{"formula": "KV2I6", "sg": "P-31m", "xc": "r²SCAN", "volume [A^3/atom]": 39.6}
{"formula": "Ta9VO25", "sg": "I-4", "xc": "r²SCAN", "volume [A^3/atom]": 13.5}
{"formula": "Rb2BaO2", "sg": "P21/c", "xc": "r²SCAN+rVV10", "volume [A^3/atom]": 25.1}
{"formula": "Chevrel-phase NdMo6Se8", "xc": "PBEsol", "volume [A^3/atom]": 20.0}
{"formula": "RbAuS3", "sg": "C2/c", "xc": "r²SCANh", "volume [A^3/atom]": 28.6}
{"formula": "Ca6Al2O", "sg": "C2/m", "xc": "r²SCAN", "volume [A^3/atom]": 26.6}
{"formula": "Cs2SiS3", "sg": "C2/m", "xc": "r²SCAN", "volume [A^3/atom]": 33.8}
{"formula": "Ac2O3", "sg": "P-3m1", "xc": "r²SCAN", "volume [A^3/atom]": 18.3, "measured": "volume 18.16 Å³/atom (diffraction)"}
{"formula": "Ti5CuBi3", "sg": "P63/mcm", "xc": "revTPSS", "volume [A^3/atom]": 18.3}
{"formula": "NbWB2", "sg": "Amm2", "xc": "r²SCAN", "volume [A^3/atom]": 10.8}
{"formula": "SrWN3", "sg": "P1", "xc": "r²SCAN", "volume [A^3/atom]": 14.4}
{"formula": "RaGe7N10", "sg": "Pc", "xc": "r²SCAN", "volume [A^3/atom]": 13.9}
{"formula": "SbSe2", "sg": "C2/m", "xc": "HSE06", "volume [A^3/atom]": 29.7}
{"formula": "NiOsO4", "sg": "Cmmm", "xc": "r²SCAN", "volume [A^3/atom]": 10.2}
{"formula": "Ca2UF8", "sg": "I4/mmm", "xc": "r²SCAN+U", "volume [A^3/atom]": 15.1}
{"formula": "antiperovskite La3SnN", "xc": "r²SCAN+rVV10", "volume [A^3/atom]": 26.4}
{"formula": "ScZr2N3", "sg": "C2/m", "xc": "r²SCAN", "volume [A^3/atom]": 11.8}
{"formula": "Rh2NbGa", "sg": "I4/mmm", "xc": "r²SCAN", "volume [A^3/atom]": 14.7}
{"formula": "Sc6Pd5", "sg": "Immm", "xc": "r²SCAN", "volume [A^3/atom]": 19.1}
{"formula": "Hg2CdTe2Se", "sg": "Cmc21", "xc": "r²SCANh", "volume [A^3/atom]": 33.0}
{"formula": "BaLa2O4", "sg": "Pnma", "xc": "r²SCAN+rVV10", "volume [A^3/atom]": 17.6}
{"formula": "La4S3", "sg": "Cmmm", "xc": "r²SCAN", "volume [A^3/atom]": 28.9}
{"formula": "Ba2CdAs2", "sg": "Cmc21", "xc": "HSE06+D3", "volume [A^3/atom]": 30.8, "measured": "volume 32.18 Å³/atom (150 K, diffraction)"}
{"formula": "MgCdSn2P4", "sg": "I-4", "xc": "r²SCAN", "volume [A^3/atom]": 25.2}
{"formula": "Pd5Ge", "sg": "C2/m", "xc": "r²SCAN", "volume [A^3/atom]": 14.9}
{"formula": "La3Sc5O12", "sg": "Ia-3d", "xc": "r²SCAN", "volume [A^3/atom]": 14.2}
{"formula": "RaSrTi2O6", "sg": "I4mm", "xc": "r²SCAN", "volume [A^3/atom]": 12.9}
{"formula": "Bi4As2Se3", "sg": "P-3m1", "xc": "r²SCAN", "volume [A^3/atom]": 28.9}
{"formula": "BaC4O4", "sg": "I4/mcm", "xc": "r²SCAN", "volume [A^3/atom]": 14.0, "measured": "volume 13.94 Å³/atom (diffraction)"}
{"formula": "In5SnSb3Te", "sg": "P1", "xc": "r²SCAN+rVV10", "volume [A^3/atom]": 35.1}
{"formula": "CrVO4", "sg": "C2/m", "xc": "r²SCAN+U", "volume [A^3/atom]": 11.3, "measured": "CrVO4 (Cmcm): volume 11.38 Å³/atom (diffraction)"}
{"formula": "LaMnPN", "sg": "P4/nmm", "xc": "r²SCAN", "volume [A^3/atom]": 19.1}